DFT results

Calculations on zinc blende BAs with GGA-PBEsol yield a V/N of 13.5 Å³/atom. When it is measured, the volume is 13.63 Å³/atom (diffraction).